DFT results

compound	symmetry	case	functional	result	experimental value
AlC2GaW4	P-6m2	uniaxial [0001] strain of -1%	DFT (PBEsol)	lattice constant a 3.017 Å; lattice constant c 13.28 Å; density 13.59 g/cm³; mean distance to the nearest neighbour 2.271 Å; shortest distance from W to its first shell of neighbours 2.113 Å; longest distance from W to its first shell of neighbours 2.113 Å	-
Pd6ScTa	P4/mmm	uniaxial [001] strain of +1.5%	DFT (PBEsol)	lattice constant a 3.905 Å; lattice constant c 7.981 Å; density 11.80 g/cm³; mean distance to the nearest neighbour 2.753 Å; shortest distance from Sc to its first shell of neighbours 2.761 Å; longest distance from Sc to its first shell of neighbours 2.834 Å	-
palladium(II) selenide (PdSe)	P42/m	-	DFT (PBEsol)	lattice constant a 6.719 Å; lattice constant c 6.920 Å; density 7.885 g/cm³; mean distance to the nearest neighbour 2.435 Å; shortest distance from Pd to another atom 2.430 Å	a = 6.73, c = 6.91 Å (B34), density = 7.8 g/cm³
LuCoMnO4	R3m	-	DFT (PBE)	lattice constant a 3.449 Å; lattice constant c 24.77 Å; density 6.887 g/cm³; mean distance to the nearest neighbour 1.985 Å	-
MgSSeZn	P3m1	pressure: 1.5 GPa	r2SCAN meta-GGA	lattice constant a 3.967 Å; lattice constant c 13.02 Å; density 3.756 g/cm³; mean distance to the nearest neighbour 2.390 Å; shortest distance from Zn to its first shell of neighbours 2.318 Å; longest distance from Zn to its first shell of neighbours 2.439 Å	-
KLi4NbO5	P-1	+1.5% (001) biaxial strain	DFT (PBEsol)	lattice constant a 5.848 Å; lattice constant b 5.979 Å; lattice constant c 8.112 Å; density 3.281 g/cm³; mean distance to the nearest neighbour 1.997 Å; shortest distance from Li to its first shell of neighbours 1.913 Å	KLi4NbO5 (P-1): a = 8.169, b = 5.922, c = 5.897 Å (single crystal, X-ray diffraction, on the paper's own axes)
NaS2V	C2/m	+4.5% (001) biaxial strain	DFT (PBEsol)	lattice constant a 6.246 Å; lattice constant b 3.583 Å; lattice constant c 6.752 Å; density 3.193 g/cm³; mean distance to the nearest neighbour 2.536 Å; shortest distance from S to its first shell of neighbours 2.442 Å	-
NaLi7O4	Cm	+1% biaxial strain in the (010) plane	DFT (PBEsol)	lattice constant a 11.46 Å; lattice constant b 3.281 Å; lattice constant c 5.855 Å; density 2.079 g/cm³; mean distance to the nearest neighbour 1.953 Å; shortest distance from O to its first shell of neighbours 1.875 Å	-
Zn2SnGeO6	R3	-1.5% biaxial strain in the (0001) plane	DFT (PBE)	lattice constant a 5.137 Å; lattice constant c 13.94 Å; density 6.540 g/cm³; mean distance to the nearest neighbour 1.952 Å; shortest distance from Zn to its first shell of neighbours 1.983 Å; longest distance from Zn to its first shell of neighbours 1.999 Å	-
O5SnW	Pmn21	-	DFT (PBE)	lattice constant a 3.817 Å; lattice constant b 3.893 Å; lattice constant c 13.66 Å; density 6.259 g/cm³; mean distance to the nearest neighbour 1.900 Å	-
GeSi3O8	C2	-2.4% biaxial strain in the (001) plane	r2SCAN meta-GGA	lattice constant a 6.898 Å; lattice constant b 6.893 Å; lattice constant c 6.913 Å; density 2.878 g/cm³; mean distance to the nearest neighbour 1.626 Å; shortest distance from O to its first shell of neighbours 1.611 Å	-
CdZn2S3	P3m1	-1.6% biaxial strain in the (0001) plane	DFT (PBEsol)	lattice constant a 3.822 Å; lattice constant c 19.51 Å; density 4.567 g/cm³; mean distance to the nearest neighbour 2.340 Å; shortest distance from S to its first shell of neighbours 2.302 Å; longest distance from S to its first shell of neighbours 2.500 Å	-
AsGaIn2Sb2	Imm2	+2.4% (010) biaxial strain	r2SCAN meta-GGA	lattice constant a 4.527 Å; lattice constant b 13.15 Å; lattice constant c 6.407 Å; density 5.378 g/cm³; mean distance to the nearest neighbour 2.652 Å; shortest distance from In to its first shell of neighbours 2.668 Å	-
SnSi7	P3m1	-	r2SCAN meta-GGA	lattice constant a 3.923 Å; lattice constant c 13.04 Å; density 3.014 g/cm³; mean distance to the nearest neighbour 2.386 Å; shortest distance from Si to its first shell of neighbours 2.350 Å; longest distance from Si to its first shell of neighbours 2.596 Å	-
ordered Ga0.75Al0.25P	Amm2	+1% (001) biaxial strain	DFT (PBE)	lattice constant a 3.934 Å; lattice constant b 7.865 Å; lattice constant c 10.91 Å; density 3.541 g/cm³; mean distance to the nearest neighbour 2.392 Å; shortest distance from Al to its first shell of neighbours 2.388 Å	-
Ba6Bi5Mn	Pmmn	-	DFT (PBE)	lattice constant a 4.922 Å; lattice constant b 15.67 Å; lattice constant c 13.20 Å	-